DFT results

At the DFT-LDA level, Hf5S2Se4Te4 (P3m1) shows a DOS near E_F (about ±0.4 eV) of 0.248 states/eV per atom.
According to HSE06 hybrid DFT, FeCu₃C₆N₆ (P3̄1m, No. 162) ((112̄0) biaxial strain, ε = -1.5%) has a maximum spin magnetic moment on a single atom of 0.944 μB.
According to ωB97X, cesium gold phosphide (CsAu₂P) (I4₁/amd, No. 141) has a computed minimum vertical band gap of 5.739 eV.
According to DFT-LDA, TaSi2C3 (P3m1) has a DOS near E_F (about ±0.2 eV) of 0.471 states/eV per atom.
At the SCAN level, lanthanum lutetium antimonide (LaLuSb₂) (P4/mmm, No. 123) shows a DOS near E_F (about ±0.2 eV) of 0.098 states/eV per atom.
At the DFT (PBEsol) level, intermetallic Co₅Ir (P4/mmm, No. 123) ((001) biaxial strain, ε = -1%) shows a computed E_g of 0.00 eV.
At the r2SCAN meta-GGA level, gamma-trititanium pentaoxide (C2/c, No. 15) (-3.6% [100] uniaxial strain) shows a d_max from Ti to its first coordination shell of 2.139 Å and an average lateral strain of 1.205 %.
According to r2SCAN meta-GGA, scandium titanium boride (ScTi₂B₆) (P6/mmm, No. 191) has a ΔE_f of -1.05 eV/atom.
According to r2SCAN meta-GGA, yttrium tantalum iridium antimonide (YTaIr₂Sb₂) (Pmn2₁, No. 31) has a volume of 21.5 Å3/atom.
At the r2SCAN meta-GGA level, D1a MoNi₄ (-1.5% [110] uniaxial strain) shows a DOS near E_F (about ±0.2 eV) of 0.989 states/eV per atom, a strain energy of 1.898 meV atom⁻¹ and an applied uniaxial stress (σ > 0 for tension) of -3.275 GPa.
At the TASK level, intermetallic CoNi₃Au₃In₃ (P3m1, No. 156) shows a DOS near E_F (about ±0.2 eV) of 0.643 states/eV per atom, a spin polarisation in the vicinity of the Fermi level of -43.68 % and a maximum spin magnetic moment on a single atom of 1.614 μB.
According to r2SCAN meta-GGA, V3SnO8 (P2) (remark: doubtful: two programs disagree under PBEsol) has an imaginary part of the refractive index at 193 nm of 1.254.
At the HSEsol+SOC level, barium nickel silver silicide (Ba₂NiAg₃Si₂) (P3m1, No. 156) (at p = 4 GPa) shows a computed E_g of 0.00 eV.
At the r2SCAN meta-GGA level, In₃Al₃P₄As₂ (P3m1, No. 156) shows a volume of 23.8 Å3/atom.
According to HSE06 hybrid DFT, Cu3Cd2AsO6 (C2/m) has a computed E_g of 1.47 eV.
According to PET-MAD-S 1.6 (machine-learned potential), W₃TiC₂Ge₂ (P3m1, No. 156) has a lowest q = 0 optical phonon frequency ν_opt (minus sign if imaginary) of 58.63 cm^-1.
According to HSE06+D3, C₈H₁₀N₁₄O₄ (P1̄, No. 2) ((001) biaxial strain, ε = -2%) has a cell parameter a of 5.265 Å, a lattice parameter b of 6.723 Å, a lattice constant c of 10.63 Å, a ρ_calc of 1.744 g/cm3, an avg. NN distance r_NN of 1.176 Å and a shortest H–neighbor distance in the first coordination shell of 1.015 Å.
At the DFT (PBEsol) level, zirconium mercury antimonide (ZrHg₂Sb) (I4̄m2, No. 119) shows a Debye temperature derived from elastic moduli of 207.0 K.
At the mBEEF level, palladium carbide (Pd₂C) (I4/mcm, No. 140) (remark: doubtful) shows a volume of 12.2 Å3/atom.
At the MACE-MPA-0 (machine-learned potential) level, intermetallic YPd₂Mg₃ (P6/mmm, No. 191) shows a volume of 20.4 Å3/atom.
At the MACE-MPA-0 (machine-learned potential) level, MgCd5S3Te3 (P3m1) shows a G_Hill of 13.71 GPa, an E_VRH of 36.89 GPa, an elastic modulus C11 of 58.28 GPa, an elastic modulus C12 of 31.95 GPa, an elastic modulus C13 of 27.84 GPa and an elastic modulus C33 of 66.67 GPa.
At the mBEEF level, In₄NP₂Sb (P3m1, No. 156) shows a volume of 25.1 Å3/atom.
At the MS2 level, intermetallic Ti₄FeRh (P4/mmm, No. 123) shows a DOS near E_F (about ±0.2 eV) of 0.770 states/eV per atom.
At the vdW-DF-cx level, ordered Zn₀.₅Cd₀.₅CsF₃ (P4/mmm, No. 123) (at p = 3 GPa) shows a volume of 15.7 Å3/atom.
According to DFT (PBEsol), cadmium scandium oxide (CdSc₂O₄) (P4̄2m, No. 111) has a computed E_g of 2.64 eV.
According to PBE0, C2N4O4S3 (C2/c) has a computed minimum vertical band gap of 3.513 eV.
At the DFT-LDA level, cesium indium hydride (Cs₂InH₅) (P4/mmm, No. 123) shows a CBM effective mass of 0.38 mₑ.
According to r2SCAN meta-GGA, intermetallic IrMn₈ (I4/mmm, No. 139) (with the lattice vectors of IrNi₈) has an avg. NN distance r_NN of 2.425 Å and an average distance from the Mn site to its 12 nearest neighbors of 2.495 Å.
According to SCAN+rVV10, cubic lead zirconium oxide has a volume of 14.3 Å3/atom. Measurements on PbZrO3 (Pbam) find a volume of 14.27 Å³/atom (100 K, diffraction).
At the r2SCAN meta-GGA level, ordered Ta₀.₂₅Nb₀.₇₅AsSe (C2, No. 5) (at p = 10 GPa) shows a DOS near E_F (about ±0.4 eV) of 0.548 states/eV per atom.
According to r²SCAN+rVV10, C₁₀H₁₀Cl₂HgN₆O₂ (P1̄, No. 2) (at p = 6 GPa) has a computed E_g of 1.96 eV.
At the r2SCAN meta-GGA level, TaWCSi (R3m, No. 160) shows a ΔE_f of -0.10 eV/atom.